Q: What does SCAN0 give for InAl2GaAsSb3 (Pm)?
A: The theoretical band gap is 1.54 eV.

Task: estimate the HSE06 result for TiAl3-type InPd3 (I4/mmm, #139) ((110) biaxial strain, ε = -1%).
Answer: density of states within about 0.2 eV of the Fermi level 0.268 states/eV per atom, mean Fermi velocity 9.505 10⁵ m/s, energy relative to the unstrained cell 1.919 meV/atom and mean in-plane stress, positive in tension -1.897 GPa

In experiments on Si (Fd-3m) at ambient pressure, the highest zone-centre phonon is 521 cm⁻¹ (at room temperature, by Raman spectroscopy).
Task: estimate the WC result for Si-III (under 6 GPa pressure) (remark: without LO-TO splitting).
Answer: highest zone-center phonon frequency 511 cm-1

Q: What does PBEsol give for TaW3CN3 (P3m1)?
A: The formation energy is -0.17 eV/atom.